formula	space group	case	method	remark	result	measured
AgBPt	P-3m1	-3% uniaxial strain along [11-20]	r2SCAN	doubtful: the cells may differ in a second way, such as a distortion that only some of them made, so their differences needn't come from the stated change	electronic density of states near the Fermi level (within about 0.4 eV) 0.347 states/eV per atom	-
Mg2Ta3O8	C2/m	-	PBEsol	doubtful: the cell isn't fully relaxed	electronic density of states near the Fermi level (within about 0.4 eV) 0.261 states/eV per atom	-
C₂GaW₃	P6₃/mmc	at 8 GPa	r2SCAN	-	electronic density of states near the Fermi level (within about 0.4 eV) 0.575 states/eV per atom	-
CoRhRu₆Sc₈	Cmmm	+4.5% uniaxial strain along [010], other dimensions held	r2SCAN	-	electronic density of states near the Fermi level (within about 0.4 eV) 0.739 states/eV per atom; energy difference ΔE with respect to the unstrained lattice 23.94 meV/atom; uniaxial stress (+ tensile, − compressive) 10.26 GPa	-
GaIn₂N₃Ti₉	P-3m1	-	PBEsol	-	electronic density of states near the Fermi level (within about 0.4 eV) 1.085 states/eV per atom	-
ordered TiSe₁.₅Te₀.₅	P-6m2	-2.4% uniaxial strain along [0001]	rSCAN	-	electronic density of states near the Fermi level (within about 0.4 eV) 0.553 states/eV per atom	-
Hf₂NbS₁₀Zr₂	P3m1	+0.5% biaxial strain in the (0001) plane	MGGAC	-	electronic density of states near the Fermi level (within about 0.4 eV) 0.182 states/eV per atom	-
Co₈HfMg₃	P3m1	-	MS-B86bl	-	electronic density of states near the Fermi level (within about 0.4 eV) 0.871 states/eV per atom; near-EF spin polarization -52.77 %; maximum atom-resolved spin moment 1.631 μB	-
Co4FeVS8	R3m	-	PBEsol	-	electronic density of states near the Fermi level (within about 0.4 eV) 0.714 states/eV per atom	-
ordered ZrIn₀.₅Al₀.₃₇₅Ga₀.₁₂₅	I4/mmm	-	vdW-DF3-opt2	-	electronic density of states near the Fermi level (within about 0.4 eV) 0.642 states/eV per atom	-
Al₃IrTa₂	P6₃/mmc	at 4 GPa	r2SCAN-L	-	electronic density of states near the Fermi level (within about 0.4 eV) 0.515 states/eV per atom	-
N₈Ti₃Y₅	R-3m	C2/m order with 50% unlike pairs	TM	-	electronic density of states near the Fermi level (within about 0.4 eV) 0.277 states/eV per atom	-
Ga₂ScSe₆Y₃	Cm	+1.6% biaxial strain in the (100) plane, other dimensions held	HSE06	-	electronic density of states near the Fermi level (within about 0.4 eV) 0.401 states/eV per atom; energy difference ΔE with respect to the unstrained lattice 4.735 meV/atom; mean in-plane normal stress in the tension-positive convention 1.899 GPa	-
Pb2Si6C7Ge	R3m	-	TASK	-	electronic density of states near the Fermi level (within about 0.4 eV) 0.096 states/eV per atom	-
LTO La₂NiO₄	-	-	N12	-	electronic density of states near the Fermi level (within about 0.4 eV) 0.253 states/eV per atom; near-EF spin polarization -43.22 %; maximum atom-resolved spin moment 0.403 μB	ordered moment 1.7 μB (for Ni, roughly, by neutron diffraction)
SnPt2SeS2	C2/m	-	PBEsol	-	electronic density of states near the Fermi level (within about 0.4 eV) 0.331 states/eV per atom	-
Al₄CuIr₃	I4/mmm	I4/mmm order with 50% unlike pairs	WC	-	electronic density of states near the Fermi level (within about 0.4 eV) 0.260 states/eV per atom	-
MoReS₄	P2₁/m	-	rev-vdW-DF2	-	electronic density of states near the Fermi level (within about 0.4 eV) 0.300 states/eV per atom	-
CMoNTa	P3m1	+1% biaxial strain in the (0001) plane	PBEsol	-	electronic density of states near the Fermi level (within about 0.4 eV) 0.419 states/eV per atom; energy difference ΔE with respect to the unstrained lattice 4.595 meV/atom; mean in-plane normal stress in the tension-positive convention 6.993 GPa	-
TaCo	Pmma	-	WC	-	electronic density of states near the Fermi level (within about 0.4 eV) 1.036 states/eV per atom	-
epsilon-cobalt	P4₁32	-	r2SCAN	-	electronic density of states near the Fermi level (within about 0.4 eV) 0.907 states/eV per atom; near-EF spin polarization -71.79 %; maximum atom-resolved spin moment 1.946 μB	Co (P63/mmc): ordered moment 1.72 μB (for Co, 0 K, neutron diffraction)
Cd₂Ga₃MgSc₆	C2/m	-	HSE06	-	electronic density of states near the Fermi level (within about 0.4 eV) 0.507 states/eV per atom	-
CdMg₃O₆Pb	R3m	-	r2SCAN+D3(BJ)	-	electronic density of states near the Fermi level (within about 0.4 eV) 0.379 states/eV per atom	-
Ag₆AlCo	P4/mmm	on the lattice of CoPt6Al	PBEsol	doubtful	electronic density of states near the Fermi level (within about 0.4 eV) 0.618 states/eV per atom	-